Computed values

[r2SCAN+rVV10] Hg2SnSe4 (space group I-4): rigidity modulus = 16 GPa, E = 41 GPa
[r2SCAN] LiGa (space group Fd-3m), (111) surface: adsorption energy of the undissociated NH3 molecule with the r²SCAN meta-GGA = -0.63 eV
[RPBE] tetragonal TaHf2Si2 (space group P4/mbm), (2 0 1) slab (remark: on (201), C next to Hf, Si and Ta, O to Hf and Ta): RPBE dissociative adsorption energy of CO (adjacent fragments) = -2.01 eV
[PBEsol] ThCr2Si2-type Ir2LaSi2, (1 0 5) slab: surface energy γ = 1.77 J m⁻²
[r2SCAN] marcasite-type ruthenium diantimonide (space group Pnnm): theoretical bandgap = 0.15 eV; vs experiment: band gap 0.29 eV (orthorhombic marcasite-type, single crystal, electrical resistivity)
[r2SCAN+rVV10] cubic TaBaO3 (space group Pm-3m): rigidity modulus = 103 GPa, E = 264 GPa
[r2SCAN] orthorhombic SnGaCa2 (space group Amm2): V/N = 28.3 Å3/atom
[r2SCAN] orthorhombic GaLaTe2 (space group Cmcm), neutral Ga vacancy: ΔM_tot per vacancy = 0.00 μ_B
[r2SCAN+rVV10] orthorhombic thallium calcium bromide (TlCaBr3) (space group Cmcm): formation energy = -1.79 eV per atom
[r2SCAN] tetragonal GaRuMg (space group I4mm): V/N = 15.3 Å3/atom
[r2SCANh] orthorhombic terbium cobaltite: theoretical density = 8.67 g/cc, formation energy with respect to competing phases = -30 meV/atom
[r2SCAN+rVV10] tetragonal Si3As4 (space group I-42m), (1 0 1) slab: surface energy γ = 1.00 J m⁻²
[r2SCAN] orthorhombic Pd5V4 (space group Immm): average energy of a set of vacancies = 1.54 eV
[r2SCAN] Al2SiO5 (space group Cmcm): theoretical bandgap = 6.58 eV; vs experiment: Al2SiO5 (Pnma): band gap 9.1 eV (single crystal, XPS valence edge plus core-level electron energy loss onset)
[r2SCAN] Ag2CO3 (space group P21/m): theoretical bandgap = 0.82 eV; vs experiment: band gap 2.5 eV (monoclinic)
[r2SCAN] orthorhombic AlHf3N (space group Cmcm): weighted surface energy of the Wulff shape = 2.14 J m⁻², percentage of total facet area from the dominant form in the equilibrium morphology = 33.5 %, Wulff shape flatness = 1.04, elongation of the equilibrium morphology = 1.02, sphericity (Wulff construction) = 0.95, formation energy at a particle size of 5 nm = -0.770 eV per atom